columbite-type nickel metavanadate was studied in r²SCAN+U, where its volume equals 9.8 Å³ per atom. Experiment gives NiV2O6 (P-1) a volume of 10.88 Å³/atom (diffraction). Zn4Zr5Hf (space group P4/mmm) was studied in DFT (r2SCAN), where its volume equals 19.3 Å³ per atom. Within DFT (r2SCAN), Cu2GeTe3 (space group Imm2) is found to have a volume of 26.8 Å³ per atom. orthorhombic TiY2O5 was studied in DFT (r2SCAN), where its volume equals 13.4 Å³ per atom. In2CuPS2 (space group I-4m2) was studied in rev-vdW-DF2, where its volume equals 23.0 Å³ per atom. Co2Sr3O6 (space group C2/c) was studied in r²SCAN+U, where its volume equals 12.6 Å³ per atom. Bi3AsSe3 (space group P21/m) was studied in hybrid DFT (HSE06), where its volume equals 30.9 Å³ per atom. CBr3F (space group Pnma) was studied in HSE06+D3, where its volume equals 26.1 Å³ per atom. beta-calcium chromite was studied in DFT (r2SCAN), where its volume equals 10.2 Å³ per atom. When it is measured, the volume is 10.23 Å³/atom (diffraction). Within DFT (r2SCAN), InSbSe (space group Pm) is found to have a volume of 35.0 Å³ per atom. Rh5TaTi6 (space group Immm) was studied in DFT (r2SCAN), where its volume equals 15.0 Å³ per atom. TlSc (space group P4/mmm) was studied in DFT (r2SCAN), where its volume equals 22.9 Å³ per atom. Ag8Se (space group I4/mmm) was studied in r²SCAN+rVV10, where its volume equals 17.5 Å³ per atom. GaIn2 (space group I4/mcm) was studied in r²SCAN+rVV10, where its volume equals 23.3 Å³ per atom. Within r²SCAN+rVV10, ScCuBaTe3 (space group Cmcm) is found to have a volume of 29.0 Å³ per atom. Within DFT (r2SCAN), MnP-type iridium monosilicide is found to have a volume of 14.1 Å³ per atom. When it is measured, the volume is 13.99 Å³/atom (diffraction).